{"formula": "FePt", "sg": "R-3m", "lab value": "FePt (P4/mmm): bulk modulus 208.1 GPa (293 K, electromagnetic acoustic resonance)", "xc": "r2SCAN", "bulk elastic modulus [GPa]": 217}
{"formula": "Zr3Ta3N", "sg": "Fd-3m", "xc": "r2SCAN", "bulk elastic modulus [GPa]": 160}
{"formula": "Lu2AsTe", "sg": "R-3m", "xc": "r2SCAN+rVV10", "bulk elastic modulus [GPa]": 80}
{"formula": "HfVF6", "sg": "Fm-3m", "xc": "r2SCAN", "bulk elastic modulus [GPa]": 85}